First-principles data

Within DFT-PBEsol, Ti₂TaMoSi₄ (titanium tantalum molybdenum silicide) [Pmm2, no. 25] is found to have a volume of 14.7 Å³/atom.
ordered GaP₀.₇₅As₀.₂₅ [Amm2, no. 38] was studied in GFN1-xTB (tight binding), where its volume equals 22.8 Å³/atom.
rock-salt TaC (+1.5% uniaxial strain along [001]) was studied in DFT-PBE, where its volume equals 11.2 Å³/atom. As measured, unstrained TaC (Fm-3m) has a volume of 11.04 Å³/atom (diffraction).
Ho2Fe4Co13 [R3m] was studied in DFT-PBE, where its volume equals 12.8 Å³/atom.